Calculated properties

When Be7NbO9F (P2) is calculated with DFT-r2SCAN, the net moment is 0.00 μB per atom.

When Na3LuTiO5 (P1) is calculated with DFT-HSE06, the electronic permittivity is 3.43, the lowest optical vibration at Γ is 90 cm⁻¹ and the highest vibration at Γ, with the longitudinal shift is 684 cm⁻¹.

When Li3NiF4 (I4/mmm) is calculated with r2SCAN+U, the computed least direct gap is 1.98 eV.

When P4O6S4 (I-4c2) is calculated with r2SCAN+rVV10, the volume is 19.0 Å³ per atom. Experiment gives it a volume of 20.20 Å³/atom (diffraction).

When ZnCoRhO4 (Imma) (temperature: 300) is calculated with Boltzmann equation in PET-MAD, on a structure that the potential relaxed and DFT didn't, the mean lattice thermal conductivity at 300 K by the Boltzmann equation in a learned potential is 43.54 W/(m K), the lattice thermal conductivity in its best direction at 300 K by the Boltzmann equation in a learned potential is 45.46 W/(m K), the lattice thermal conductivity in its worst direction at 300 K by the Boltzmann equation in a learned potential is 41.66 W/(m K), the ratio of the best direction's lattice thermal conductivity to the worst's at 300 K by the Boltzmann equation in a learned potential is 1.09, the mean lattice thermal conductivity with one isotope of each element at 300 K by the Boltzmann equation in a learned potential is 44.88 W/(m K) and the mean width of the phonons, as a share of their frequency, at 300 K by the Boltzmann equation in a learned potential is 0.4 %.

When MgBeSi (P4/nmm) is calculated with phonons alone in PBEsol, at 300 K, the mean free path of electrons at 300 K is 6.3 nm.

We ran DFT-r2SCAN on zinc tetracyanonickelate(II) (ZnNi(CN)4) (P4/nmm) and found that its energy of formation is 0.19 eV per atom.

When La3As2Te (P-3m1) is calculated with DFT-r2SCAN, the volume is 31.2 Å³ per atom.

We ran DFT-PBEsol on TaIr2Zn (I4/mmm) and found that its density is 17.89 g/cm³ and its states at Fermi level is 0.28 per eV per atom.

We ran DFT-r2SCAN on CsCu2Se2 (Pmm2) (wavelength: 633, thickness: 10) and found that its yellowness b* is -2, its chroma C* is 32, its share of sunlight that a flat surface absorbs is 60 %, its transmittance of daylight through a film 10 nm thick is 97 %, its width of the hyperbolic range of photon energy is 1.64 eV and its contrast of the reflectance between polarisations at 633 nm is 29 points.

When Ag2PbSnTe3 (Pnma) is calculated with r2SCAN+rVV10, the lowest optical vibration is -33 cm⁻¹ and the highest vibration at Γ, with the longitudinal shift is 175 cm⁻¹.

When KCu3S2 (C2/m) is calculated with r2SCAN, of the electrons alone, the refractive index is 2.680.

We ran DFT-HSE06 on Sr3P4 (Fdd2) and found that its computed band gap is 1.49 eV.

We ran r2SCAN+rVV10 on dolomite-type BaSn(BO3)2 and found that its static permittivity is 10.2. When it is measured, the static permittivity is 8.5 (dolomite type, ceramic, at 1 MHz).

When tetragonal NH4I is calculated with rev-vdW-DF2, the density is 2.96 g/cm³ and the energy above competing phases is -80 meV/atom. Measurements on NH4I (phase not stated) find a density of 2.514 g/cm³ (298 K, cubic).

When CsBeP (Cmcm) is calculated with DFT-r2SCAN, the volume is 38.9 Å³ per atom.

We ran DFT-r2SCAN on NaN3 (C2/m) and found that its energy of formation is -0.13 eV per atom. Experiment gives NaN3 (R-3m) a formation enthalpy of 22 kJ/mol, or 0.057 eV/atom (298 K).

We ran r2SCAN+rVV10 on CaGeP2S6 (P21) and found that its density is 2.80 g/cm³ and its cohesive energy is 3.94 eV/atom.

We ran DFT-r2SCAN on SnCN2 (Pna21) and found that its net moment is 0.00 μB per atom.

When BiNbO4 (I41/a) is calculated with DFT-HSE06, the net moment is 0.00 μB per atom.

When ZrNiP (Pnma) is calculated with DFT-PBEsol, the energy of formation is -1.24 eV per atom.

We ran r2SCAN, averaged at 300 K on ZnAl2GeO6 (R3) and found that its mean hole mass is 2.43 mₑ.

We ran r2SCAN+rVV10 on SbCl2F (P-1) and found that its energy of formation is -1.55 eV per atom.

We ran DFT-r2SCAN on Hg24Pb17Se11 (P4/mmm) and found that its net moment is 0.00 μB per atom.

When InSb2Se4Br (C2/m) is calculated with r2SCAN+rVV10, the energy of formation is -0.51 eV per atom.

We ran DFT-r2SCAN on PbHf2O5 (Amm2) and found that its energy of formation is -3.09 eV per atom.

When Bi5F (I-4m2) is calculated with r2SCAN+rVV10, the volume is 29.3 Å³ per atom.

We ran G0W0@r2SCAN (with r2SCAN's spin-orbit coupling added) on CsSbAsF7 (P1) and found that its computed least direct gap by G0W0 with spin-orbit coupling is 8.19 eV and its computed excess of the least direct gap over the band gap by G0W0 with spin-orbit coupling is 0.27 eV.

When LaRh2Si (Cmcm) is calculated with DFT-r2SCAN, the computed band gap is 0.00 eV.

We ran DFT-r2SCAN on BiTiS2 (R-3m) and found that its volume is 22.1 Å³ per atom.

We ran DFT-r2SCAN on ZnNiF6 (R-3) and found that its density is 4.47 g/cm³, its energy above competing phases is -99 meV/atom and its cohesive energy is 3.48 eV/atom.

We ran r2SCAN+rVV10 on PbNi(CN)4 (P2/c) and found that its energy of formation is 0.30 eV per atom.